Simulation summary

| crystal | symmetry | lab value | method | remark | theoretical bandgap energy [eV] |
|---|---|---|---|---|---|
| Nd2C3N6 | C2/m | - | HSE06 hybrid DFT | 4f levels left out | 3.57 |
| defect chalcopyrite Ga2MnSe4 | - | band gap 2.67 eV (defective chalcopyrite, single crystal, 0 K, temperature-dependent optical absorption) | HSE06 hybrid DFT | - | 2.69 |
| BeZnGe2N4 | I-42m | - | HSE06 hybrid DFT | - | 3.62 |
| Nb2Ta3B6 | Cmmm | - | r2SCAN meta-GGA | - | 0.00 |
| Ga4SiO8 | C2/m | - | r2SCAN meta-GGA | - | 3.41 |
| Zn2SiTe4 | I-42m | - | r2SCAN+rVV10 | - | 1.54 |
| ThP2S6 | P42/m | - | HSE06 hybrid DFT | - | 3.50 |
| CuP4S3Br | P-1 | - | HSE06 hybrid DFT | - | 2.93 |
| Au2HgSiSe2S2 | C2 | - | HSE06 hybrid DFT | - | 2.29 |
| KClO4 | Pnma | band gap 6.0 eV (approximate value) | HSE06 hybrid DFT | - | 8.00 |
| BeGeP2 | I-42d | - | DD-r2SCANH with spin-orbit coupling | - | 1.62 |
| anorpiment (As2S3) | - | As2S3 (amorphous): optical gap 2.34 eV (optical absorption) | HSE06 hybrid DFT | - | 2.63 |
| InSbS2 | R-3m | - | r2SCAN+rVV10 | - | 0.00 |
| AgO | P21/c | band gap 1.0 eV (lower end of a quoted experimental range) | HSE06 hybrid DFT | - | 0.87 |
| half-Heusler MgLiSb | F-43m | - | HSE06 hybrid DFT | - | 1.45 |
| C6H4BO2Br | C2/c | - | HSE06 hybrid DFT | - | 4.55 |